DFT results

When Mg₅ZnSe₃Te₃ (space group P3m1, No. 156) is calculated with r2SCAN, the density is 3.845 g/cm^3, the mean nearest-neighbour (NN) spacing is 2.600 Å, the a is 4.348 Å, the c-axis lattice parameter is 21.28 Å and the mean bond length between the Mg site and its 4 nearest neighbours is 2.674 Å.
We ran r2SCAN+D3(BJ) on tetragonal BiOBr (space group P4/nmm, No. 129) and found that its effective mass of electrons is 0.37 m_0.
We ran r2SCAN+SOC on Fe₄Pt₃Mn (space group Pmmm, No. 47) and found that its net magnetization is 2.16 μ_B/atom.
When Hf₂RePt (space group P4/mmm, No. 123) is calculated with HSE06 (remark: doubtful: differences from other cells or methods may come from unequal k-meshes, smearings or other settings), the C44 is 83.67 GPa.
When Y₃TiCo₈ (space group R3m, No. 160) (external pressure of 2.5 GPa) is calculated with r2SCAN (remark: doubtful), the a is 4.968 Å, the c-axis lattice parameter is 24.19 Å, the density is 7.571 g/cm^3, the mean nearest-neighbour (NN) spacing is 2.580 Å, the shortest Ti–neighbor distance in the first coordination shell is 2.809 Å and the longest Ti–neighbour distance in the first coordination sphere is 3.023 Å.
When C₆H₄S₄ (space group P2₁/c, No. 14) (external pressure of 6 GPa) is calculated with HSE06+D3(BJ), the calculated E_gap is 1.64 eV.
When Zr4NiPd3Sn4 (space group Fmm2) is calculated with r2SCAN+rVV10, the formation energy from the elements is -0.38 eV/atom.
We ran HSE06 on TiPdGe (space group P-6m2, No. 187) and found that its calculated E_gap is 0.00 eV.
We ran r2SCAN0 on H4MnAs3NS6 (space group R3) (+2.25% biaxial strain in the (0001) plane, other dimensions held) and found that its calculated E_gap is 4.07 eV. In the lab, unstrained H4MnAs3NS6 (R3) shows a band gap of 2.08 eV (optical absorption edge).
We ran r2SCAN on AlB₂ (space group P6/mmm, No. 191) and found that its volume is 8.4 Å3/atom.
When TiInF₆ (space group R-3m, No. 166) is calculated with PBEsol (remark: without LO-TO splitting), the top zone-centre optical mode is 604 cm⁻¹.
When ZnPbH₆ (space group R-3m, No. 166) (fixed NiPbH₆ cell) is calculated with HSE06, the calculated E_gap is 0.00 eV.
When triclinic CuWO₄ (space group P-1, No. 2) is calculated with PET-OMat-S (machine-learned potential), the volume is 11.8 Å3/atom. In experiments on CuWO4 (P-1), the volume is 11.02 Å³/atom (diffraction).
When Hg₂SeTe (space group P-4m2, No. 115) (P-4m2 ordering, 67% unlike pairs) is calculated with r2SCAN, the relative energy vs. the P-4m2 ordering with 33% heteroatomic pairs is 2.705 meV per atom.
When Ba₃Sr₂ZnO₆ (space group C2, No. 5) is calculated with HSE06, the calculated smallest valence-to-conduction band gap at the same k-point is 4.193 eV.
When Mg₄IrPtAl₂ (space group P-6m2, No. 187) ((0001) in-plane biaxial strain of +2%) is calculated with PET-OMAD-S (machine-learned potential), the total energy per atom referenced to zero strain is 9.393 meV per atom and the mean biaxial stress (tension positive) is 4.165 GPa.